DFT results

* CsCrAs2S7 in C2: HSE06 (remark: not the ground state) V/N 29 Å³ per atom
* C4H12F4O2S2Sn2 in P-1: SevenNet-0+D3(BJ) (machine-learned potential) V/N 12 Å³ per atom [measured: volume 11.90 Å³/atom (100 K, diffraction)]
* Pb3O4 (red lead) in #55, +0.5% biaxial strain in the (001) plane: r2SCAN CBM effective mass 0.55 m0
* Aurivillius-phase barium bismuth niobate: vdW-DF theoretical direct band gap 1.835 eV
* Cs2SnCl6 in I4/mmm, started as P21/c: PBEsol formation energy from the elements -1.6 eV atom⁻¹
* AuAlTe2 in #122: HSE06 formation energy from the elements -0.4 eV atom⁻¹
* La2PdP2 in P63/mmc, at 1.5 GPa: r2SCAN unit cell dimension a 4.259 angstrom, c lattice constant 14.92 angstrom, theoretical density 6.321 g/cm3, nearest-neighbor distance averaged over all atoms 2.792 angstrom, mean first-shell distance at the P site 2.829 angstrom
* Sr2PbTiO6 in P4mm: MACE-MPA-0 (machine-learned potential) (remark: doubtful: it relaxed to a cell whose proportions differ from the given one's by over 8%) bulk modulus K 76 GPa
* Hg2SnSTeSe in Cmcm: HSE06 theoretical band-gap energy 0.0 eV
* SrPdBr6 in #148: SevenNet-l3i5 (machine-learned potential) c44 8.33 GPa, VRH Poisson's ratio 0.367, polycrystalline longitudinal sound velocity 2.451 km/s, speed of sound (shear waves, polycrystal) 1.125 km/s, elastic Debye temperature θD 119.5 K
* Zn3V2O8 (zinc orthovanadate) in #12: PBEsol+U hole conductivity effective mass (directional harmonic mean) 2.117 m0
* In2Ga5PAs6 in #160: PET-OMAD-S (machine-learned potential) Hill-averaged shear modulus GH 31.89 GPa, Young's modulus (Voigt–Reuss–Hill average) 81.44 GPa, c11 108.0 GPa, c12 38.41 GPa, c13 33.09 GPa, c33 122.3 GPa
* Ca2GaNbO6 in I4/m, on the lattice of Sr2GaNbO6: HSE06 theoretical band-gap energy 5.1 eV
* Ag5Cu3 in #107, -2% uniaxial strain along [100]: PBEsol D(E) averaged from about 0.2 eV below to about 0.2 eV above EF 0.254 states/eV per atom, energy relative to the unstrained structure 1.376 meV per atom, axial stress under uniaxial loading (tensile positive) -1.583 GPa
* NbMo4Co in #216: PBEsol (remark: not the ground state) V/N 16 Å³ per atom
* Nb4Cr in #87: MS2 D(E) averaged from about 0.2 eV below to about 0.2 eV above EF 1.235 states/eV per atom